Computed values

When ScSI [No. 59] is calculated with r2SCANh, the formation energy is -1.93 eV per atom. We ran RPBE on ottemannite Sn2S3 [Pnma] (remark: it relaxed far from the starting structure) and found that its formation energy is -0.37 eV per atom. Experiment gives it a formation enthalpy of -254 kJ/mol (at 298 K, by Knudsen effusion). We ran vdW-DF-cx on c-boron nitride and found that its formation energy is -1.36 eV per atom. Experiment gives it a formation enthalpy of -266.9 kJ/mol (powder, 298.15 K, fluorine bomb calorimetry). We ran vdW-DF2 on C-type lanthanum oxide and found that its formation energy is -3.80 eV per atom. As measured, La2O3 (P-3m1) has a formation enthalpy of -1797 kJ/mol. When cubic cesium tin chloride is calculated with revPBE+D3, the formation energy is -1.60 eV per atom. When BiCu3S3 [P212121] is calculated with OFR2, the formation energy is -0.24 eV per atom. Experiment gives it a formation enthalpy of -209.9 kJ/mol, or -0.3108 eV/atom (powder, 298 K, EMF with solid electrolyte). When α-iron tetraphosphide is calculated with PBE0, the formation energy is -0.30 eV per atom. We ran MS2 on β-gallium oxide and found that its formation energy is -1.89 eV per atom. In experiments on it, the formation enthalpy is -1089.1 kJ/mol (β, monoclinic).